{"compound": "wurtzite boron arsenide", "method": "revPBE", "calculated electronic band gap [eV]": 1.3, "expt.": "BAs (F-43m): band gap 1.8 eV (approximate value)"}
{"compound": "WMoSe2Te2", "space_group": "P3m1, no. 156", "system": "ε_[1-100] = -0.8%, uniaxial", "method": "MACE-MPA-0+D3(BJ) (machine-learned potential)", "min. optical phonon freq. at Γ (imag. as negative) [cm-1]": 18.35}
{"compound": "InGa5P3As3", "space_group": "Pm, no. 6", "system": "+3% axial strain along [001] at fixed cross-section", "method": "PBE0@PBE", "calculated Eg^dir [eV]": 1.814}
{"compound": "BaCaBi2Sb2", "space_group": "Cm", "method": "DFT-PBE", "calculated electronic band gap [eV]": 0.0}
{"compound": "PtNi2", "space_group": "P2/m, no. 10", "method": "DFT-PBEsol", "atomic volume [Å3/atom]": 12}
{"compound": "silver chloride", "space_group": "F-43m, no. 216", "system": "ε_[110] = +3%, uniaxial", "method": "DFT-PBE", "atomic volume [Å3/atom]": 28, "expt.": "unstrained AgCl (Fm-3m): volume 21.33 Å³/atom (diffraction)"}
{"compound": "MnFeTe2", "space_group": "P-3m1, no. 164", "system": "ε_[0001] = -1%, uniaxial", "method": "DFT-PBE", "magnetic moment [μB per atom]": 1.2}
{"compound": "HfNbGe4", "space_group": "F222", "system": "+3% biaxial strain in the (001) plane", "method": "DFT-PBE", "atomic volume [Å3/atom]": 18}